crystal & space group & system & method & remark & result & measured \\
\hline
zincblende InAs & - & Al$_{\mathrm{In}}$, 1/16 substitution & PBEsol0 & - & calculated max. energy gap near E$_F$ 1.033 eV; calculated HOMO-LUMO energy gap ΔE$_{HL}$ 1.033 eV & undoped InAs (F-43m): band gap 0.36 eV \\
paraelectric SbSI & - & Ge$_{\mathrm{Sb}}$, 1/8 substitution & r²SCAN0 & doubtful: a missing or small moment may come from starting with too little spin, or none & calculated max. energy gap near E$_F$ 1.813 eV; calculated HOMO-LUMO energy gap ΔE$_{HL}$ 0.000 eV; M$_{tot}$ per cell 0.000 Bohr magnetons; largest single-site spin moment (m$_{max}$) 0.000 Bohr magnetons & undoped SbSI (paraelectric orthorhombic Pnma): band gap 1.89 eV (single crystal, 300 K, optical absorption spectroscopy) \\
beta-SnTe & - & V$_{\mathrm{Te}}^{0}$, 32 atoms/cell & HSEsol & - & calculated max. energy gap near E$_F$ 0.217 eV; calculated HOMO-LUMO energy gap ΔE$_{HL}$ 0.217 eV & undoped SnTe (rock salt, Fm-3m): band gap 0.18 eV \\
BaCu$_2$Se$_2$ & I4/mmm, #139 & S$_{\mathrm{Se}}$, 1/10 substitution & HSEsol & - & calculated max. energy gap near E$_F$ 1.207 eV; calculated HOMO-LUMO energy gap ΔE$_{HL}$ 1.207 eV & undoped BaCu2Se2 (Pnma): band gap 1.63 eV (diffuse reflectance) \\
NaI & Fm$\bar{3}$m, #225 & I$_{\mathrm{i}}^{0}$, 32 atoms/cell & HSE06@PBE & - & calculated max. energy gap near E$_F$ 2.255 eV; calculated HOMO-LUMO energy gap ΔE$_{HL}$ 1.151 eV; M$_{tot}$ per cell 1 Bohr magnetons; largest single-site spin moment (m$_{max}$) 0.218 Bohr magnetons & undoped NaI (Fm-3m): band gap 5.9 eV (300 K, Tl-activated scintillator) \\
anatase-type SnO$_2$ & - & - & HSE06 & - & calculated max. energy gap near E$_F$ 3.482 eV; calculated HOMO-LUMO energy gap ΔE$_{HL}$ 3.482 eV & SnO2 (phase not stated): band gap 3.5 eV (before swift heavy ion irradiation) \\
NaAg$_3$Cl$_2$Br$_2$ & P4mm, #99 & V$_{\mathrm{Cl}}^{0}$ (next to 2 Ag and 4 Na), 32 atoms/cell & GFN1-xTB (tight binding) & - & calculated max. energy gap near E$_F$ 1.696 eV; calculated HOMO-LUMO energy gap ΔE$_{HL}$ 0.000 eV & - \\
stishovite (SiO$_2$) & P4$_2$/mnm, #136 & F$_{\mathrm{O}}$, -3.6% biaxial strain in the (001) plane, 1/16 doping & PBE+rVV10L & - & calculated max. energy gap near E$_F$ 4.726 eV; calculated HOMO-LUMO energy gap ΔE$_{HL}$ 0.000 eV & undoped SiO2 (P42/mnm): optical gap 8.75 eV (single crystal, 290 K, optical absorption threshold) \\
Ge4STeSe2 & Pm & Al substituting for Ge (site 2 of 4), 1 in 16 & HSE06 & - & calculated max. energy gap near E$_F$ 0.723 eV; calculated HOMO-LUMO energy gap ΔE$_{HL}$ 0.000 eV & - \\
Ba2ZnO3 & C2/c & neutral O vacancy (site 3 of 4), 24-atom cell & HSE06@PBE & - & calculated max. energy gap near E$_F$ 2.391 eV; calculated HOMO-LUMO energy gap ΔE$_{HL}$ 2.391 eV & - \\
ordered SnS$_{1.5}$Se$_{0.5}$ & Imm2, #44 & - & LDA & - & calculated max. energy gap near E$_F$ 0.620 eV; calculated HOMO-LUMO energy gap ΔE$_{HL}$ 0.620 eV & - \\
ordered Sc$_{0.5}$In$_{0.5}$N & R$\bar{3}$m, #166 & - & BLYP & - & calculated max. energy gap near E$_F$ 1.083 eV; calculated HOMO-LUMO energy gap ΔE$_{HL}$ 1.083 eV & - \\
CdGa$_2$Se$_4$ & C2, #5 & at a (110) biaxial strain of +1.5% & mBJ & - & calculated max. energy gap near E$_F$ 2.274 eV; calculated HOMO-LUMO energy gap ΔE$_{HL}$ 2.274 eV & unstrained CdGa2Se4 (I-4): band gap 2.43 eV (single crystal, photoelectric measurements) \\
In3Al5N8 & Pm & neutral N vacancy (site 2 of 8), 32-atom cell & r2SCAN & - & calculated max. energy gap near E$_F$ 2.337 eV; calculated HOMO-LUMO energy gap ΔE$_{HL}$ 0.000 eV & - \\
cubic BaF$_2$ & Fm$\bar{3}$m, #225 & Sr$_{\mathrm{Ba}}$, 1/8 substitution & PBEsol & - & calculated max. energy gap near E$_F$ 6.543 eV; calculated HOMO-LUMO energy gap ΔE$_{HL}$ 6.543 eV & undoped BaF2 (Fm-3m): band gap 10.6 eV (probably a direct gap, at 298 K, by two-photon absorption) \\
Li$_4$H$_3$O$_3$Br & P2$_1$/m, #11 & - & AM05 & - & calculated max. energy gap near E$_F$ 4.619 eV; calculated HOMO-LUMO energy gap ΔE$_{HL}$ 4.619 eV & - \\
GeBi$_3$SbTe$_7$ & P3m1, #156 & - & HSEsol & - & calculated max. energy gap near E$_F$ 0.757 eV; calculated HOMO-LUMO energy gap ΔE$_{HL}$ 0.757 eV & - \\
SnSi$_5$Ge$_6$ & C2, #5 & Sb$_{\mathrm{Sn}}$, 1/4 substitution & PBEsol & - & calculated max. energy gap near E$_F$ 0.417 eV; calculated HOMO-LUMO energy gap ΔE$_{HL}$ 0.000 eV & - \\
K$_6$MgO$_4$ & P6$_3$mc, #186 & K$_{\mathrm{Mg}}^{0}$, 44 atoms/cell & PBEsol & - & calculated max. energy gap near E$_F$ 2.055 eV; calculated HOMO-LUMO energy gap ΔE$_{HL}$ 0.000 eV & - \\
SnSi5 & P3m1 & - & SCAN & - & calculated max. energy gap near E$_F$ 0.209 eV; calculated HOMO-LUMO energy gap ΔE$_{HL}$ 0.209 eV & - \\
Mg6As2BiSb & Fmm2 & neutral Mg vacancy (10-fold site), 30-atom cell & r²SCAN+D4 & doubtful & calculated max. energy gap near E$_F$ 0.506 eV & - \\
CdZnSSe & P3m1 & In substituting for Cd (site 1 of 3), 1 in 9 & PBE+D4+U & - & calculated max. energy gap near E$_F$ 1.278 eV; calculated HOMO-LUMO energy gap ΔE$_{HL}$ 0.000 eV & Cd0.5Zn0.5S0.5Se0.5 (wurtzite, P63mc): band gap 2.43 eV (film, 300 K, optical transmission) \\
Mg$_2$CdZn$_3$S$_6$ & P3m1, #156 & Cu$_{\mathrm{Mg}}$ (site 2 of 2), 1/6 substitution & PBE & doubtful: the moment doesn't fit the electron count, so bands are partly filled on this k-mesh & calculated max. energy gap near E$_F$ 1.757 eV; calculated HOMO-LUMO energy gap ΔE$_{HL}$ 0.000 eV & - \\
ordered In$_{0.4}$Al$_{0.6}$As & Cm, #8 & V$_{\mathrm{Al}}^{0}$ (site 1 of 3), 30 atoms/cell & PBE+D3 & - & calculated max. energy gap near E$_F$ 0.326 eV; calculated HOMO-LUMO energy gap ΔE$_{HL}$ 0.000 eV & - \\
Sc$_2$In$_3$Al$_3$N$_8$ & Cmm2, #35 & - & rSCAN & - & calculated max. energy gap near E$_F$ 1.945 eV; calculated HOMO-LUMO energy gap ΔE$_{HL}$ 1.945 eV & - \\
Li$_2$NbAsO$_6$ & R3, #146 & - & HSE06@PBE & - & calculated max. energy gap near E$_F$ 4.633 eV; calculated HOMO-LUMO energy gap ΔE$_{HL}$ 4.633 eV & - \\
KLi$_4$NbO$_5$ & P$\bar{1}$, #2 & Mo$_{\mathrm{Nb}}$, 1/4 substitution & r²SCAN+rVV10 & - & calculated max. energy gap near E$_F$ 2.578 eV; calculated HOMO-LUMO energy gap ΔE$_{HL}$ 0.977 eV & - \\
Ba$_2$ScTaO$_6$ & P4/mmm, #123 & - & PBE & - & calculated max. energy gap near E$_F$ 1.133 eV; calculated HOMO-LUMO energy gap ΔE$_{HL}$ 1.133 eV & Ba2ScTaO6 (Fm-3m): band gap 4.66 eV (powder, diffuse reflectance) \\
MgCdZnO$_3$ & Cm, #8 & Al$_{\mathrm{Zn}}$, 1/6 substitution & PBEsol & - & calculated max. energy gap near E$_F$ 0.771 eV; calculated HOMO-LUMO energy gap ΔE$_{HL}$ 0.000 eV & - \\
cubic AlP & - & V$_{\mathrm{Al}}^{0}$, 32 atoms/cell & HSE06 & - & calculated max. energy gap near E$_F$ 1.065 eV; calculated HOMO-LUMO energy gap ΔE$_{HL}$ 0.750 eV; M$_{tot}$ per cell 3 Bohr magnetons; largest single-site spin moment (m$_{max}$) 0.285 Bohr magnetons & undoped AlP (F-43m): band gap 2.5 eV \\
ordered Ga$_{0.25}$Al$_{0.75}$N & P$\bar{4}$3m, #215 & - & PBEsol & - & calculated max. energy gap near E$_F$ 3.305 eV; calculated HOMO-LUMO energy gap ΔE$_{HL}$ 3.305 eV & Ga0.25Al0.75N (alloy, P63mc): band gap 5.2 eV (film, doped, 295 K, photoluminescence) \\
Mg$_2$AlInP$_2$O$_{10}$ & P2$_1$, #4 & V$_{\mathrm{O}}^{0}$ (site 7 of 10), 32 atoms/cell & AM05 & - & calculated max. energy gap near E$_F$ 2.764 eV; calculated HOMO-LUMO energy gap ΔE$_{HL}$ 2.764 eV & - \\